Computed values

Calculations on trigonal Zr2WMoS8 (zirconium tungsten molybdenum sulfide) (space group P3m1, No. 156) ([1-100] axis strained uniaxially by +0.75%) with GFN1-xTB (tight binding) (remark: doubtful: it relaxed to a cell whose proportions differ from the given one's by over 8%) yield a V/N of 19.3 A^3/atom.

With DFT-r2SCAN, we obtain for trigonal ZrTaNb2N4 (zirconium tantalum niobium nitride) (space group P3m1, No. 156) (-1.2% isotropic strain within the (0001) plane) a V/N of 10.8 A^3/atom.

With DFT-r2SCAN, we obtain for trigonal ordered Sn0.125Si0.875C (space group P3m1, No. 156) (+1.6% biaxial strain parallel to (0001), zero out-of-plane strain) an energy difference ΔE with respect to the unstrained lattice of 9.547 meV atom⁻¹ and an average in-plane normal stress (+ tensile, − compressive) of 8.512 GPa.

Calculations on Ta5N6 (space group P63/mcm) (+2% biaxial strain in the (0001) plane) with DFT-PBEsol yield a V/N of 11.2 A^3/atom. Measurements on unstrained Ta5N6 (P63/mcm) find a volume of 10.92 Å³/atom (diffraction).

With DFT-r2SCAN, we obtain for krieselite (Al2GeO4F2) an electron effective mass of 0.45 m₀.

Calculations on GaAl3Se4 (space group I-42m) with DFT-PBEsol yield a density ρ of 4.414 g/cm^3, an average nearest-neighbor distance ⟨dNN⟩ of 2.567 Å, a lattice constant a of 7.613 Å, a c of 6.056 Å and an average of the 2 shortest interatomic distances from the Se site of 2.419 Å.

With TPSS, we obtain for Hf3ZrO8 (space group P-4m2) a computed bandgap energy of 4.62 eV.

With DFT (LDA), we obtain for tetragonal In5N2P2As (space group I-4m2, No. 119) (remark: doubtful: it includes the strain energy of another functional's geometry) a formation enthalpy of -0.05 eV atom⁻¹.

Calculations on tetragonal LuYAl2O6 (lutetium yttrium aluminum oxide) (space group I-42m, No. 121) with PBEsol+U yield an electron effective mass of 0.68 m₀.

With DFT-PBEsol, we obtain for tetragonal AgIn3 intermetallic (space group I4/mmm, No. 139) (+1% isotropic strain within the (001) plane) an electronic DOS in a window of about ±0.2 eV centered on the Fermi energy of 0.409 states/eV per atom, an avg. Fermi velocity vF of 12.76 10⁵ m/s, an energy difference ΔE with respect to the unstrained lattice of 1.020 meV atom⁻¹ and an average in-plane normal stress (+ tensile, − compressive) of 0.994 GPa.

With DFT-PBE, we obtain for hexagonal TiCrB (titanium chromium boride) (space group P-62m, No. 189) a formation enthalpy of -0.44 eV atom⁻¹.

Calculations on 1T-SnSe2 (space group P-3m1, No. 164) with HSE06@PBE yield a computed bandgap energy of 0.88 eV. Measurements on it find a band gap of 1.21 eV (300 K, piezoreflectance).

Calculations on hexagonal CdSmPd intermetallic (space group P-62m, No. 189) with DFT-r2SCAN yield a net magnetic moment μ of 1.98 μ_B/atom.

Calculations on tetragonal NaLaTi2O6 (sodium lanthanum titanium oxide) (space group P4/mmm, No. 123) (-1% isotropic strain within the (110) plane) with DFT-r2SCAN yield a V/N of 11.6 A^3/atom.

Calculations on orthorhombic ordered In0.5Ga0.5S (space group I222, No. 23) with DFT-PBE yield a V/N of 24.0 A^3/atom.

With DFT-HSE06, we obtain for tetragonal SiWO5 (space group I4mm, No. 107) a computed bandgap energy of 3.09 eV.